r2SCAN+rVV10 predicts that PdSeO3 (space group P21/m) has a cell volume per atom of 15.0 Å^3/atom. In experiments on it, the volume is 15.14 Å³/atom (193 K, diffraction).

r²SCAN predicts that AlPO4 (space group Pm) has a cell volume per atom of 13.8 Å^3/atom. In the lab, AlPO4 (P3121) shows a volume of 12.86 Å³/atom (diffraction).

r²SCAN predicts that AlHfBO5 (space group P2_12_12_1) has a cell volume per atom of 10.1 Å^3/atom.

r2SCAN+U gives NiGaF5 (space group Pnna) a cell volume per atom of 11.0 Å^3/atom.

r2SCAN+U gives LiNiO2 (space group Cc) a cell volume per atom of 8.5 Å^3/atom.

r2SCAN+rVV10 gives Hf3Te5 (space group P-1) a cell volume per atom of 28.7 Å^3/atom.

r2SCAN+U predicts that Cu2ZnNiO5 (space group C2/m) has a cell volume per atom of 10.0 Å^3/atom.

r2SCAN+U predicts that CaFeO2 (space group P-421m) has a cell volume per atom of 12.8 Å^3/atom. Experimentally, CaFeO2 (P4/mmm) has a volume of 12.69 Å³/atom (diffraction).

r²SCAN gives MnCr6VTe12 (space group P312) a cell volume per atom of 25.9 Å^3/atom.

HSE predicts that Na3CoO(CO3)2 (space group P-1) has a cell volume per atom of 12.5 Å^3/atom.

r²SCAN gives Fe3CoNi4B4 (space group Aem2) a cell volume per atom of 8.8 Å^3/atom.

r²SCAN predicts that Zr4W3Re9 (space group Pm-3m) has a cell volume per atom of 16.3 Å^3/atom.

r²SCAN gives WMo2N3 (space group P-62m) a cell volume per atom of 10.1 Å^3/atom.

r²SCAN predicts that InMo3N5 (space group Cm) has a cell volume per atom of 11.4 Å^3/atom.

r²SCAN gives Ni6Ir (space group C2) (no spin) a cell volume per atom of 11.0 Å^3/atom.

r²SCAN predicts that ZrRu2O5 (space group Pmn2_1) has a cell volume per atom of 11.6 Å^3/atom.

r²SCAN gives Mn3IrSn (space group P2_13) a cell volume per atom of 16.5 Å^3/atom.

r²SCAN predicts that YAu3O3 (space group P21/m) has a cell volume per atom of 14.8 Å^3/atom.

r²SCAN gives Ti7VRu16Ge8 (space group Fm-3m) a cell volume per atom of 13.7 Å^3/atom.

r2SCAN+rVV10 predicts that Be2CON2 (space group Pmc2_1) has a cell volume per atom of 7.2 Å^3/atom.

r²SCAN gives SrTaSO7 (space group P1) a cell volume per atom of 13.6 Å^3/atom.

HSE gives chalcopyrite LiInTe2 a cell volume per atom of 33.1 Å^3/atom.

r2SCAN+rVV10 predicts that RuO(NO3)2 (space group P-42_1m) has a cell volume per atom of 12.3 Å^3/atom.

r²SCAN gives Pt3AgO (space group P2/m) a cell volume per atom of 14.7 Å^3/atom.

r2SCAN+rVV10 predicts that Ba2Bi2OSe4 (space group P2_12_12_1) has a cell volume per atom of 29.5 Å^3/atom.

r²SCAN predicts that Li3Mn4CuP4 (space group P4/nmm) has a cell volume per atom of 15.9 Å^3/atom.

r2SCAN+U gives GaVO3 (space group Pna21) a cell volume per atom of 10.4 Å^3/atom.

r²SCAN gives TaNbOs6C2 (space group P4/mmm) a cell volume per atom of 13.4 Å^3/atom.

r²SCAN gives Mg2SiO4 (space group P4/nmm) a cell volume per atom of 12.2 Å^3/atom. Experimentally, Mg2SiO4 (Pnma) has a volume of 10.37 Å³/atom (diffraction).

r2SCAN+rVV10 predicts that MgSnO (space group Pmma) has a cell volume per atom of 17.8 Å^3/atom.

r²SCAN predicts that MgSiO3 (space group C2/m) has a cell volume per atom of 9.1 Å^3/atom. In experiments on MgSiO3 (Pbca), the volume is 10.41 Å³/atom (diffraction).

r2SCAN+rVV10 gives KTlBr4 (space group I41/a) a cell volume per atom of 34.7 Å^3/atom.